Simulation summary

zinc-blende ZnO, +2.25% shear strain between [001] and [110] | HSE06 | calculated minimum direct energy gap 2.196 eV; vs experiment: unstrained ZnO (zinc blende, F-43m): band gap = 3.27 eV
B2PAs [P-4m2, No. 115], at 16 GPa | PBEsol | average volume per atom 11.5 Å³/atom
BeMgZn2S4 [P-42m], -1.5% biaxial strain in the (100) plane | AM05 | average volume per atom 18.4 Å³/atom
TeI3 [Cm], on the lattice of TeBr3 | optB88-vdW | wavenumber of the lowest-lying optical phonon at the Brillouin zone centre (negative if imaginary) 35.18 cm⁻¹
La2RhNi2 [Immm, No. 71] | PET-OMat-S (machine-learned potential) | bulk modulus K 88 GPa
BaCuZnIn [R3m, No. 160] | PET-OMAD-S (machine-learned potential) (remark: without LO-TO splitting) | ω_max(Γ) 175 cm⁻¹
ordered Ba0.25Sr0.75CdIn [Pm, No. 6] | r²SCAN | average first-shell bond length around the Cd site 3.013 angstrom
half-Heusler TiIrSb, +1.2% uniaxial strain along [110] | r²SCAN | ρ_calc 10.34 g/cc | ⟨dNN⟩ 2.652 angstrom | shortest Ti–neighbor distance in the first coordination shell 2.649 angstrom | maximum distance from Ti to its first-shell neighbors 2.677 angstrom | average lateral strain -0.366 %
ordered AlAs0.8Sb0.2 [I-4m2, No. 119] | PBEsol | C33 99.66 GPa | C44 46.99 GPa | νH 0.270 | Vickers hardness HV from an empirical formula 5.550 GPa | polycrystalline longitudinal elastic wave velocity vl 5.510 km/s | polycrystalline shear wave velocity 3.092 km/s
Co2ZrGe2 [I4/mmm], +1.6% biaxial strain in the (110) plane | r²SCAN | average volume per atom 14.7 Å³/atom
ZnSnP2 [P-4m2, No. 115], +1% biaxial strain in the (001) plane | MS2 | energy relative to the unstrained structure 1.356 meV per atom | average in-plane stress (σxx + σyy)/2 (tensile > 0) 1.098 GPa
cubic perovskite RbMgCl3, +1% biaxial strain in the (110) plane, other dimensions held | WC | energy relative to the unstrained structure 1.278 meV per atom | average in-plane stress (σxx + σyy)/2 (tensile > 0) 0.782 GPa
Ti2Ag2C [R-3m, No. 166] | HSE06 | calculated bandgap energy 0.00 eV
H [P6_3/mmc, No. 194] | PET-MAD-S 1.6+D3(BJ) (machine-learned potential) (remark: doubtful: it relaxed to a cell whose proportions differ from the given one's by over 8%; without LO-TO splitting) | ω_max(Γ) 4386 cm⁻¹
Ba4H4At3Br [I4mm] | r²SCAN | wavenumber of the lowest-lying optical phonon at the Brillouin zone centre (negative if imaginary) 45.91 cm⁻¹ | average electronic part of the relative permittivity 4.287 | directionally averaged long-wavelength refractive index 2.070 | double refraction (ne − no) -0.004
NbRhSn [F-43m, No. 216] | PET-OMAD-S (machine-learned potential) | average volume per atom 19.1 Å³/atom; vs experiment: volume = 19.21 Å³/atom (diffraction)
CdInGaSiO6 [R3, No. 146] | HSE06 | ρ_calc 6.549 g/cc | ⟨dNN⟩ 1.885 angstrom | cell length a 5.093 angstrom | c-axis length 14.26 angstrom | average nearest-neighbor distance around In (CN = 6) 2.192 angstrom | average nearest-neighbor distance around Ga (CN = 6) 1.995 angstrom
Hg4S2SeTe [R3m] | PBEsol | C44 12.05 GPa | νH 0.374 | polycrystalline longitudinal elastic wave velocity vl 2.988 km/s | polycrystalline shear wave velocity 1.341 km/s | elastic Debye temperature θD 147.6 K
CdPO2Cl [P2_1/m, No. 11] | PBEsol (remark: without LO-TO splitting) | ω_max(Γ) 804 cm⁻¹
SiO2 [P2_1/c, No. 14] | r²SCAN | average volume per atom 14.3 Å³/atom; vs experiment: SiO2 (P3121): volume = 12.58 Å³/atom (diffraction)
CdZnPb2Bi4 [I-4] | r2SCAN+SOC (remark: doubtful: it includes the strain energy of another functional's geometry) | E_form 0.07 eV/atom
InAl4N2Sb3 [R3m, No. 160] | PET-OMat-S (machine-learned potential) | average volume per atom 22.4 Å³/atom
La2Pt4ZnAg3 [C222, No. 21], +2% biaxial strain in the (100) plane, other dimensions held | PBEsol (remark: without LO-TO splitting) | ω_max(Γ) 169 cm⁻¹
BeCd2ZnTe4 [R3m, No. 160], +1% biaxial strain in the (0001) plane | PBEsol | average volume per atom 29.8 Å³/atom